Within r2SCAN+rVV10, Cs6 O1 Te2 in Fm-3m is found to have a volume per atom of 41.1 Å3/atom. Ca3BCNBr2 in Pnma was studied in r2SCAN, where its volume per atom equals 20.1 Å3/atom. Within r2SCAN, Li3FeCuH6 in R-3m is found to have a volume per atom of 8.4 Å3/atom. Al1 Cl2 Fe1 O2 in Pmm2 was studied in r2SCAN+U+rVV10, where its volume per atom equals 15.6 Å3/atom. Mg3 Pt4 Zn1 in I4/mmm was studied in r2SCAN, where its volume per atom equals 15.1 Å3/atom. Within r2SCAN+rVV10, B1 Eu1 Ru1 in P4/nmm is found to have a volume per atom of 20.3 Å3/atom. C1 Sc2 Sn1 Ti1 in P4/mmm was studied in r2SCAN, where its volume per atom equals 17.4 Å3/atom. Within r2SCAN, Au1 Ga2 Ir1 La1 in P4/nmm is found to have a volume per atom of 19.9 Å3/atom. Ca1 Mn1 O48 P12 Ti8 in R-3 was studied in r2SCAN+U, where its volume per atom equals 12.8 Å3/atom. BaIrSn2Ge in I4mm was studied in r2SCAN, where its volume per atom equals 24.9 Å3/atom. Within r2SCAN, perovskite NdRhO3 in Pnma is found to have a volume per atom of 12.2 Å3/atom. In the lab, it shows a volume of 12.01 Å³/atom (294 K, diffraction). Within r2SCAN+rVV10, Cl6 Li1 Pt1 Rb1 in P312 is found to have a volume per atom of 27.7 Å3/atom. Ba1 O8 P2 Ta1 in C2/m was studied in r2SCAN, where its volume per atom equals 14.6 Å3/atom. Ta2CAs in P63/mmc was studied in r2SCAN, where its volume per atom equals 14.2 Å3/atom. C2 Cu1 Sc3 in P63/mmc was studied in r2SCAN, where its volume per atom equals 15.2 Å3/atom. Cu1 F6 Mo1 in I4/mmm was studied in r2SCAN+U, where its volume per atom equals 15.6 Å3/atom. Br4 Co1 Li1 Rb1 in P21/m was studied in r2SCAN+U+rVV10, where its volume per atom equals 29.8 Å3/atom. Within r2SCAN, Fe1 Hf1 Rh1 Sn1 in F-43m is found to have a volume per atom of 16.2 Å3/atom. Within r2SCAN, Cs2Zn(SO4)2·6H2O in P21/c is found to have a volume per atom of 11.7 Å3/atom. Cu3 Pd4 Y1 in P4/mmm was studied in r2SCAN, where its volume per atom equals 15.0 Å3/atom. Within r2SCAN, CaLa2Cu9 in R-3m is found to have a volume per atom of 16.4 Å3/atom. Within r2SCAN, Ag1 Au2 Mg1 in I4/mmm is found to have a volume per atom of 17.3 Å3/atom. Within r2SCAN, Ag2 In7 Sr3 in R-3m is found to have a volume per atom of 26.8 Å3/atom. Hf1 Mg1 O6 V2 in P1 was studied in r2SCAN+U, where its volume per atom equals 10.8 Å3/atom. Within r2SCAN, Sc6CuAu5 in Cmmm is found to have a volume per atom of 19.0 Å3/atom. Within r2SCAN, Hf3 S6 Sc1 in C2/m is found to have a volume per atom of 20.0 Å3/atom. Cs1 F6 Hg1 Rh1 in P312 was studied in r2SCAN, where its volume per atom equals 20.6 Å3/atom. Within r2SCAN, Al2 Ge4 Sc3 in C2/m is found to have a volume per atom of 18.8 Å3/atom. Al1 Fe3 Y2 in R-3m was studied in r2SCAN, where its volume per atom equals 17.5 Å3/atom. Within r2SCAN+U+rVV10, Br3 Co1 Cs1 in C2/m is found to have a volume per atom of 33.9 Å3/atom. Within r2SCAN, SrNiSn2Ge in I4mm is found to have a volume per atom of 22.6 Å3/atom. Within r2SCAN, Ru1 Zn1 Zr2 in P4/mmm is found to have a volume per atom of 17.9 Å3/atom.